Al9Ir9Ba2 in P4/nmm, No. 129 by r2SCAN+rVV10 => density ρ 11.12 g/cm3, decomposition energy ΔEd (compound minus competing phases) 28 meV atom⁻¹, atomisation energy per atom 6.21 eV/atom, total DOS at the Fermi energy 0.20 per eV per atom
Cu6Pt9Co31Ge2 in Cm, No. 8, (001) slab by DFT (r2SCAN) => DFT-r2SCAN adsorption energy of atomic carbon 2.96 eV, *CH3 adsorption energy ΔE from r2SCAN 0.50 eV, r2SCAN adsorption energy of C relative to that of CH3 2.46 eV
ZnBa2S3 in Pnma, No. 62 by DFT (r2SCAN) => volume per atom 26.9 Å³/atom; vs experiment: volume 26.74 Å³/atom (diffraction)
4H-gallium arsenide by r2SCAN+rVV10 => area-weighted mean surface energy from the Wulff construction 0.87 J/m^2, flatness of the Wulff construction 1; vs experiment: GaAs (zinc-blende, F-43m): surface energy 0.86 J/m² ((110) face)
Ti3O2N2 in R-3m, No. 166 by DFT (r2SCAN) => enthalpy of formation -2.45 eV/atom
Bi4As3Se in Pm by r2SCAN+rVV10 => elongation of the equilibrium crystal shape 1.04, flatness of the Wulff construction 1.13, percentage area of the main crystallographic form in the equilibrium habit 23 %, area-weighted mean surface energy from the Wulff construction 0.44 J/m^2, formation energy of a 5 nm nanoparticle 0.029 eV/atom, sphericity of the Wulff shape 0.93
Al3LiNa6Ge2O12 in P1, No. 1 by DFT (r2SCAN) => enthalpy of formation -2.37 eV/atom
Sr10As2Se7 in P-1, (12-1) surface by DFT (r2SCAN) (remark: perhaps lowered by a distortion) => surface energy 0.68 J/m^2
InLuSe2 in R-3m, No. 166 by r2SCAN+rVV10 => magnetic moment 0.00 μB/atom
TiSn2O6 in Pbcn, (311) surface by DFT (r2SCAN) => surface energy 1.32 J/m^2
CsVO6S in Pbcm, No. 57 by an optimally tuned hybrid with spin-orbit coupling => calculated electronic band gap 5.09 eV
MoSn15Ti8O48 in Cmm2, No. 35 by hybrid DFT (HSE06) => volume per atom 11.4 Å³/atom
Ru8Sr3O16 in P-1, No. 2 by DFT (r2SCAN) => bulk elastic modulus 108 GPa
GaMg2Ge2P5 in C2221, No. 20 by derived from HSE06, and from the study of doping limits (r2SCAN, against HSE06's band edges) => width of the Fermi-level window between the doping limits 0.49 eV
BiYO3 in Pnma, No. 62 by DFT (r2SCAN) => magnetic moment 0.00 μB/atom
BeMgTe2 in Pca21, No. 29 by r2SCAN+rVV10 => density ρ 4.36 g/cm3, decomposition energy ΔEd (compound minus competing phases) 38 meV atom⁻¹, atomisation energy per atom 3.38 eV/atom